Simulation summary

Compound	Space group	Case	Theory	Result	observed
Ag$_2$MgSnS$_4$	I$\bar{4}$2m	-	the study of doping limits (r2SCAN, against HSE06's band edges)	E$_{CBM}$ − E$_{pin}$ for n-type doping 0.423 eV; VBM-referenced Fermi energy at the hole-doping limit 0.32 eV	-
Ba$_3$Sr$_4$O$_7$	R$\bar{3}$m	-	r2SCAN+rVV10	E$_f$ -2.9 eV/atom	-
NaIn$_2$PSe$_2$	I$\bar{4}$m2	(100)-oriented surface	r2SCAN+rVV10	surface formation energy 0.6 J m⁻²	-
InGe2Bi	I-42d	compare: elements	LDA	theoretical E$_g$ (LDA) 0.00 eV	-
Ba2ZnTeO6	Fm-3m	-	PBEsol	theoretical E$_{gap}$ 0.8 eV	Ba2ZnTeO6 (12-layer polytype, R-3m): band gap = 3.52 eV (powder, UV-visible absorption)
RaLaAlO$_4$	P2$_1$2$_1$2$_1$	-	r2SCAN+U, at the ground state's structure	estimated depth of the Ce³⁺ 5d level below the conduction band edge 0.79 eV	-
Ge$_3$Te$_2$Se	P$\bar{3}$m1	-	r2SCAN+rVV10	net spin moment 0.0 Bohr magnetons per atom	-
Y$_2$VO$_5$	Pnma	-	HSE06	E$_f$ -3.4 eV/atom	-